Simulation summary

| Crystal | Symmetry | System | Method | Remark | Volume [Å³/atom] | experiment |
|---|---|---|---|---|---|---|
| As2SeTe2 | #12 | - | PBE+D3(BJ) | - | 25.6 | - |
| As2HKO6 | #14 | biaxially strained by +2.4% in the (100) plane | PBE | - | 14.6 | unstrained As2HKO6 (P21/c): volume 13.29 Å³/atom (293 K, diffraction) |
| In2SSe | #31 | - | LAK | - | 29.2 | - |
| B2 AlRu | Pm-3m | -3% uniaxial strain along [111] | SevenNet-l3i5 (machine-learned potential) | - | 13.5 | unstrained AlRu (Pm-3m): volume 13.39 Å³/atom (diffraction) |
| O9Pb3Ti2Zr | #35 | at a pressure of 2.5 GPa | PET-OMAD-S (machine-learned potential) | - | 12.9 | - |
| Ni2PtRuSi4 | #6 | - | PET-MAD-S 1.6 (machine-learned potential) | - | 13.2 | - |
| InLa4Si4Sn | #83 | - | SevenNet-0 (machine-learned potential) | - | 25.5 | - |
| cadmium silicon phosphide | #156 | - | LDA | - | 20.9 | - |
| fcc nickel | - | - | r2SCAN+rVV10 | - | 10.4 | volume 10.94 Å³/atom (293 K, diffraction) |
| CLLC | #139 | - | PBE | - | 31.8 | - |
| cubic gallium(III) arsenide | - | biaxially strained by -0.75% in the (110) plane | PBEsol+D3(BJ) | - | 21.8 | unstrained GaAs (F-43m): volume 22.59 Å³/atom (diffraction) |
| ReRu2Si2Y | #65 | -2% axial strain in the [100] direction | PBE | - | 16.2 | - |
| AsCd2RbTe | #119 | - | PET-OMAD-S (machine-learned potential) | - | 36.2 | - |
| AlCu | #166 | - | EAM (force field) | doubtful: it relaxed to a cell whose proportions differ from the given one's by over 8% | 14.4 | AlCu (C2/m): volume 14.03 Å³/atom (diffraction) |
| CGe3Si2Sn2 | #160 | biaxially strained by -1% in the (0001) plane | PET-MAD-S 1.6 (machine-learned potential) | - | 21.3 | - |
| Ce3O8Zr | #12 | at a pressure of 5 GPa | SevenNet-l3i5 (machine-learned potential) | - | 12.7 | - |